Simulation summary

tungsten monophosphide, slab cut parallel to the (11-20) plane, around 10 angstroms thick, outermost phosphorus swapped out for nitrogen
functional: DFT (PBEsol)
work function: 4.3 eV

B2 RhAl in Pm-3m, (110) surface, 8.5 Å film
functional: DFT (PBEsol)
work function: 4.9 eV

orthorhombic HfZrTiN$_{3}$(010) surface in Imm2, No. 44, film thickness 8.9 Å
functional: DFT (PBEsol)
work function: 2.4 eV

monoclinic AgCuF$_{4}$(001) surface in P2$_{1}$/c, No. 14, film thickness 8.0 Å
functional: DFT (LDA)
work function: 6.9 eV

WP2 in Cmc21, (010) surface, 5.6 Å film
functional: DFT (PBE)
work function: 5.0 eV

monoclinic nickel diphosphide(001) surface, film thickness 12.1 Å
functional: DFT (r2SCAN)
work function: 5.1 eV

trigonal Te in P3121, (0001) surface, 10.0 Å film
functional: DFT (PBE)
work function: 4.4 eV
experiment: Te (P3121): work function 4.95 eV

Ca4Bi2O in I4/mmm, (100) surface, 11.7 Å film
functional: DFT (PBEsol)
work function: 3.3 eV

AuLiGa in F-43m, (110) surface, 19.1 Å film
functional: DFT (r2SCAN)
work function: 3.5 eV

orthorhombic TiCrH(010) surface in Amm2, No. 38, film thickness 8.0 Å
functional: DFT (PBE)
remark: doubtful
work function: 3.7 eV

NbSnPtSe4S2, sheet
functional: SCAN
remark: doubtful
work function: 4.8 eV

tetragonal Cu$_{2}$STe in P4mm, No. 99, atomically thin sheet, 2 monolayers
functional: DFT (r2SCAN)
remark: doubtful
work function: 6.3 eV

elemental ruthenium(0001) surface, film thickness 6.4 Å
functional: DFT (r2SCAN)
work function: 5.0 eV
experiment: work function 5.51 eV ((0001) face)

monoclinic InAl$_{3}$AsBi$_{3}$(010) surface in Cm, No. 8, film thickness 6.6 Å
functional: DFT (PBEsol)
work function: 4.7 eV

orthorhombic PtNiGe$_{2}$(100) surface in Pmn2$_{1}$, No. 31, film thickness 3.6 Å
functional: WC
work function: 4.9 eV

orthorhombic Ta2MoCN2 in Amm2, (010) surface plane, 4.5 Å film
functional: DFT (r2SCAN)
work function: 4.3 eV